Simulation summary

At the mBEEF level, a (11-20)-oriented rhombohedral Li4ZnN2 surface (R-3m) (9.0 Å thick) (remark: doubtful: it includes the strain energy of another functional's geometry) shows a surface energy of 0.8 J/m².

At the PBEsol level, tetragonal SrAgCuSi2 (I-4m2) shows a density of states within about 0.4 eV of the Fermi level of 0.319 states/eV per atom.

According to PBEsol, a (11-20)-oriented trigonal HfZrCTe surface (P-3m1) (8.7 Å thick) has a work function of 4.0 eV.

At the v2-sregTM level, tetragonal Fe2CoPd3 (P4/mmm) shows a computed band gap of 0.0 eV.

According to BEEF-vdW, the (11-20) surface of Ti4BiN2S (P-6m2) (6.4 Å film) has a computed band gap of 0.0 eV.

At the HSE06 level, rock-salt magnesium selenide (Fm-3m) shows a volume of 20 Å³ per atom.

At the PBEsol level, a (10-11)-oriented rhombohedral Nb6Cu7 surface (R-3m) (4.2 Å thick) shows a work function of 4.2 eV.

At the PET-OMat-S (machine-learned potential) level, the (110) surface of BaSr3Cu2 (C2/m) (4.2 Å film) shows a surface energy of 0.4 J/m².

When Co2MnGa (Fm-3m) is measured, a = 5.77 Å (L21 full Heusler, 300 K, powder XRD). At the r2SCAN level, Heusler Co2MnGa (Fm-3m) shows a lattice constant a of 5.677 Å.

According to vdW-DF2, Zr2TiPt9 (P-3m1) (remark: doubtful: it includes the strain energy of another functional's geometry) has an energy of mixing from TiPt3 and ZrPt3 in the Pm-3m structure of 3.435 meV/atom.

Experiment gives bulk P0.5As0.5 (alloy, Cmce) a band gap of 0.26 eV (absorption edge from polarised infrared reflection). At the HSEsol level, an atomically thin sheet of rhombohedral AsP (R-3m) (3-layer stack) shows a computed band gap of 0.0 eV.

According to PBEsol, the (010) surface of Ta2SnO6 (C2/m) (3.8 Å film) has an ionization potential of 5.7 eV.